DFT results

PET-OMat-S (machine-learned potential) run on YPd2Sn2 in P4/nmm, No. 129 finished: bulk modulus B0 = 93 GPa
HSE03 run on Ca3PdCu, (010) film, about 8 Å thick (on the ordered crystal's own axes), with Sr for the outermost Ca (remark: doubtful: this k-mesh is coarse for a metal) finished: work function = 2.8 eV
DFT (r2SCAN) run on In3PAs2 in Pm, No. 6 finished: computed largest eigenvalue gap in the neighborhood of the Fermi level = 0.354 eV, computed energy gap between occupied and unoccupied states = 0.354 eV; vs expt.: In3PAs2 (alloy, F-43m): band gap = 0.7 eV (0 K, transmission edge and photoluminescence)
DFT (PBEsol) run on CoOs3Ga in Cm, No. 8 finished: formation energy = 0.2 eV atom⁻¹
MS0 run on Heusler TiCo2Al, Cr-on-Ti substitution, 1 in every 8 substituted finished: N(E) within ~0.4 eV of EF = 0.338 states/eV per atom, DOS spin polarization near EF = 79.33 %, net spin magnetic moment per cell = 10 Bohr magnetons, highest spin moment of any atom = 1.816 Bohr magnetons
hybrid DFT (HSE06) run on AgInGa2 in P4/mmm, Zn substituting for Ag, 1 in 8 (remark: doubtful) finished: substitutional energy = 0.1 eV
DFT (r2SCAN) run on full-Heusler HfNi2Sn in Fm-3m, No. 225, Sc-on-Hf substitution, 1 in every 8 substituted finished: substitutional energy = -0.4 eV
DFT (r2SCAN) run on MgScPtCu in F-43m, Ni substituting for Pt, 1 in 8 finished: N(E) within ~0.4 eV of EF = 0.546 states/eV per atom
DFT (r2SCAN) run on CaRu6P4 in P-6m2, No. 187, S-on-P substitution (9-fold site), 1 in every 12 substituted finished: substitutional energy = 1.5 eV
r²SCAN+SOC run on ScAgZn2 in Fm-3m finished: N(E) within ~0.4 eV of EF = 0.354 states/eV per atom
TASK run on MgScNiCu in F-43m, No. 216, (110)-oriented surface, 6.6-Å-thick slab finished: work function = 3.4 eV
DFT-LDA run on LaSc2NO2 in P-3m1, No. 164, neutral Sc vacancy, 24-atom supercell finished: N(E) within ~0.4 eV of EF = 0.215 states/eV per atom
PET-OMat-S (machine-learned potential) run on TiTa4C4 in I4/m finished: formation energy = -0.7 eV atom⁻¹
EV93 run on InAlPAs in P-4m2, No. 115, Ge-on-P substitution, 1 in every 8 substituted finished: computed largest eigenvalue gap in the neighborhood of the Fermi level = 1.309 eV, computed energy gap between occupied and unoccupied states = 0.000 eV
DFT (PBEsol) run on LaGaSe2 in Cmcm finished: computed band gap Eg = 0.0 eV
hybrid DFT (HSE06) run on RuPt2Al4 in R-3m, No. 166, (10-11)-oriented surface, 10.8-Å-thick slab (remark: doubtful: it includes the strain energy of another functional's geometry) finished: surface energy = 1.9 J/m²